Q: What does PBE give for SnGe5Se2Te4 (Cm)?
A: The atomic volume is 27.4 A^3/atom.

Task: estimate the PBEsol result for the magnesium tin cadmium oxide Mg2SnCdO4 (I4mm).
Answer: density ρ 5.635 g cm⁻³, nearest-neighbor distance averaged over all atoms 2.175 Å, lattice parameter a 3.131 Å, lattice parameter c 20.66 Å and mean bond length between the Cd site and its 4 nearest neighbours 2.257 Å

Q: What does PBEsol give for the calcium titanium tin oxide Ca2TiSnO6 (Fm-3m) (in the unit cell of Sr2TiSnO6) (remark: doubtful)?
A: The orientationally averaged effective hole mass (harmonic average) is 1.127 mₑ.

Task: estimate the GFN1-xTB (tight binding) result for the gallium arsenide GaAs ((001) plane strained biaxially by +1%).
Answer: atomic volume 24.3 A^3/atom
In the lab, unstrained GaAs (F-43m) shows a volume of 22.59 Å³/atom (diffraction).